When NbPt2 (I4/mmm) is calculated with MACE-MPA-0 (machine-learned potential), the atomic volume is 17 A^3/atom. Experiment gives NbPt2 (Immm) a volume of 15.60 Å³/atom (diffraction).
We ran DFT-HSE06 on GaYO3 (#167) (lattice parameters set to LaGaO3 values) and found that its computed energy gap is 5.1 eV.
When TiSnS4 (P3m1) (-3% biaxial strain in the (0001) plane, other dimensions held) is calculated with rVV10, the strain energy is 21.03 meV per atom and the average in-plane normal stress (+ tensile, − compressive) is -5.487 GPa.
We ran DFT-HSE06 on Zn5Se3Te2 (Imm2) and found that its atomic volume is 25 A^3/atom.
We ran DFT-HSE06 on AgTlGeCl6 (P312) and found that its lowest zone-centre optic mode frequency (negative when imaginary) is 15.35 cm^-1.
We ran DFT-r2SCAN on Ga2AlPAs2 (P3m1) (at 4 GPa) and found that its atomic volume is 21 A^3/atom.
We ran DFT-PBEsol on NiSi2 (nickel disilicide) (#225) (+3% strain applied along the [110] axis) (remark: without LO-TO splitting) and found that its highest-frequency Γ mode without LO–TO splitting is 354 cm^-1.
We ran r²SCAN+rVV10 on Pt2Se3Te (P3m1) and found that its atomic volume is 22 A^3/atom.
We ran DFT-HSE06 on CdLi2SiSe2STe (#8) (+0.8% biaxial strain parallel to (001)) and found that its computed energy gap is 2.5 eV.
We ran PBEsol+SOC on MoRb2Cl4Br2 (#139) and found that its net magnetic moment μ is 0.2 μB/atom.
When CdGeN2 (cadmium germanium nitride) (#122) (-0.8% biaxial strain parallel to (001)) is calculated with LMBJ, the computed energy gap is 2.0 eV.
We ran DFT-HSE06 on Ni2Ti (#227) and found that its lowest zone-centre optic mode frequency (negative when imaginary) is -78.22 cm^-1.
We ran DFT (LDA) on BAl4As4Sb (#44) (remark: doubtful) and found that its effective mass of electrons is 0.24 mₑ.
When NaGaSiO4 (I-4) is calculated with DFT-PBEsol (remark: doubtful), the hole effective mass (harmonic mean over directions) is 2.971 mₑ.
When Ga4CaBaO8 (#44) (P = 10 GPa) is calculated with DFT-PBEsol, the atomic volume is 13 A^3/atom. Experiment gives Ga4CaBaO8 (Imm2) at ambient pressure a volume of 14.01 Å³/atom (293 K, diffraction).
When IrB (iridium monoboride) (#194) is calculated with MS-PBEl, the average DOS within approximately ±0.2 eV of the Fermi level is 0.138 states/eV per atom.
When GaRh5CoMo (#47) is calculated with DFT-HSE06, the atomic volume is 13 A^3/atom.
We ran HSE03 on gamma-MoC (P-6m2) (+2% biaxial strain in the (0001) plane, other dimensions held) and found that its average DOS within approximately ±0.2 eV of the Fermi level is 0.180 states/eV per atom, its Fermi-surface average of v_F is 5.956 10⁵ m/s, its strain energy is 22.63 meV per atom and its average in-plane normal stress (+ tensile, − compressive) is 16.94 GPa.
We ran rVV10 on W2ZrS5Se (#8) (P = 1.5 GPa) (remark: without LO-TO splitting) and found that its highest-frequency Γ mode without LO–TO splitting is 409 cm^-1.
We ran DFT-PBEsol on Cd2Mg2S3Se (Pmm2) and found that its θ_D from the mean sound velocity is 243.4 K.
When Pt2Ir3Gd (#191) is calculated with DFT-PBEsol, the crystal density is 18.02 g/cm³, the nearest-neighbor distance averaged over all atoms is 2.699 Å, the cell length a is 5.248 Å, the lattice parameter c is 4.342 Å and the Gd-site bond length averaged over the 18 nearest neighbours is 3.280 Å.
We ran DFT-PBEsol on HfNbVN3 (P312) and found that its lowest zone-centre optic mode frequency (negative when imaginary) is 136.3 cm^-1.
We ran TM on GaZnRhIr (#216) and found that its atomic volume is 13 A^3/atom.
We ran DFT-r2SCAN on Ga3Co2Ru (#123) (remark: without LO-TO splitting) and found that its highest-frequency Γ mode without LO–TO splitting is 268 cm^-1.